ordered Sn₀.₅Ge₀.₅ (P6₃mc); DFT-LDA; average volume per atom: 28.2 Å³/atom
Bi₃Sb₃Se₄Te₅ (Cm); r2SCAN+rVV10 (remark: doubtful: it includes the strain energy of another functional's geometry); ΔEf: -0.24 eV/atom
AgIn4AuSn4 (C2), +0.8% biaxial strain in the (010) plane; GGA-PBEsol; avg. in-plane stress (+ = tension): 0.554 GPa
ordered Sc₀.₄In₀.₂Al₀.₂Ga₀.₂N (Cm); r2SCAN+rVV10; average electron effective mass: 0.57 m_0
Mn6IrPt (P-6m2), +0.5% biaxial strain in the (0001) plane; GGA-PBE; out-of-plane strain normal to (0001): -0.294 %
Gd6Pd13Zn4 (Im-3m); PBE+U; magnetization M: 1.88 μB per atom
ordered Cd₀.₂₅Mg₀.₅Zn₀.₂₅Te (Cm); MACE-MPA-0 (machine-learned potential); average volume per atom: 34.0 Å³/atom
Zr₂AgCu₃ (P3m1); GGA-PBEsol; density of states within about 0.2 eV of the Fermi energy: 0.655 states/eV per atom
barium aluminum tantalate (Fm-3m); GGA-PBEsol (remark: without LO-TO splitting); highest Γ-point phonon frequency: 776 cm⁻¹
3R-La₂Ni₇, +2% biaxial strain in the (0001) plane; GGA-PBEsol; average volume per atom: 14.6 Å³/atom [experimental value: unstrained La2Ni7 (P63/mmc): volume = 15.12 Å³/atom (diffraction)]
ordered Hf₀.₅Zr₀.₅O₂ (Cmmm); GGA-PBE (remark: doubtful); average electron effective mass: 0.86 m_0
t-tellurium; DFT-LDA; average volume per atom: 31.8 Å³/atom [experimental value: volume = 33.94 Å³/atom (diffraction)]
InPbAsI₂ (P-6m2); rVV10; density of states within about 0.2 eV of the Fermi energy: 0.122 states/eV per atom
2H-aluminum nitride, +3.38% shear strain between [1-100] and [0001]; WC; E(ε) − E(0): 4.169 meV per atom; shear stress τ: 3.753 GPa
EuSrAsI (R3m), +6.75% shear strain between [1-100] and [0001]; GGA-PBEsol; average nearest-neighbor distance: 3.021 Å; shortest center-to-vertex distance in the Eu coordination polyhedron: 2.930 Å; maximum distance from Eu to its first-shell neighbors: 2.978 Å
YLuSc₂O₆ (P-6m2); GGA-PBE; average electron effective mass: 0.91 m_0
Fe₃Co₂Ni (P4/mmm), +5.4% shear strain between [100] and [001]; WC; density of states within about 0.2 eV of the Fermi energy: 1.058 states/eV per atom; spin polarisation of the electronic states near the Fermi level: -72.34 %; maximum local spin moment: 2.772 Bohr magnetons
face-centered cubic copper; GGA-PBE; B0: 142 GPa [experimental value: bulk modulus = 133 GPa (fcc)]
B2 ScAl; optB88-vdW; density of states within about 0.2 eV of the Fermi energy: 0.414 states/eV per atom; average band velocity magnitude at EF: 4.370 10⁵ m/s; polycrystalline shear modulus in the Voigt-Reuss-Hill approximation: 38.29 GPa; modulus of elasticity (Hill average): 98.43 GPa; elastic stiffness constant C11: 89.41 GPa; elastic stiffness constant C12: 69.98 GPa
IrCuAl₆ (P-6m2), at 2.5 GPa; GGA-PBEsol; average volume per atom: 15.0 Å³/atom
YSc3Al3N7 (R3m), +3.6% biaxial strain in the (0001) plane, other dimensions held; GGA-PBEsol; E(ε) − E(0): 41.92 meV per atom; avg. in-plane stress (+ = tension): 16.88 GPa
ordered Al₀.₂₅Ga₀.₇₅N (Pc); GGA-PBE; average electron effective mass: 0.20 m_0
ordered ZrGe₀.₅Si₀.₅O₄ (I-4); GGA-PBEsol; total (electronic + ionic) dielectric constant: 17.1
Ru₃IrO₈ (Cmmm); GFN1-xTB (tight binding) (remark: without LO-TO splitting); highest Γ-point phonon frequency: 566 cm⁻¹
lutetium nickel borocarbide (I4/mmm), +0.75% uniaxial strain along [110]; GGA-PBEsol; lattice constant a: 3.443 Å; c-axis length: 10.44 Å; mass density: 8.750 g/cm3; average nearest-neighbor distance: 1.834 Å; shortest center-to-vertex distance in the Lu coordination polyhedron: 2.425 Å; maximum distance from Lu to its first-shell neighbors: 2.444 Å [experimental value: unstrained LuNi2B2C (I4/mmm): a = 3.464, c = 10.631 Å (diffraction)]
TiNb₄C₂N₃ (R-3m); GGA-PBE; density of states within about 0.2 eV of the Fermi energy: 0.401 states/eV per atom
ordered W₀.₇₅Mo₀.₂₅Se₂ (Cmcm); PBE+D3(BJ); average volume per atom: 19.8 Å³/atom
InScO₃ (R3c); GGA-PBE; frequency of the lowest Γ-point optical mode (negative values denote imaginary frequencies): 134.3 cm⁻¹; average high-frequency dielectric constant: 4.805
ordered In₀.₅Ga₀.₅P (Cm), +1.5% uniaxial strain along [100], other dimensions held; r2SCAN+D4; average electron effective mass: 0.09 m_0 [experimental value: In0.5Ga0.5P (alloy, F-43m): electron mass = 0.092 m_e (film, optically detected cyclotron resonance)]
ordered Al₀.₅Ga₀.₅P (Pmm2); GFN1-xTB (tight binding); configurational energy relative to the ordered P-4m2 structure containing 22% unlike pairs: -13.09 meV per atom
ilmenite-type magnesium metastannate; GGA-PBEsol; calculated Eg (direct): 2.683 eV
TlTi₅S₈ (C2/m), +2.4% biaxial strain in the (001) plane; GFN1-xTB (tight binding); density of states within about 0.4 eV of the Fermi energy: 2.275 states/eV per atom; E(ε) − E(0): 5.418 meV per atom; avg. in-plane stress (+ = tension): 1.806 GPa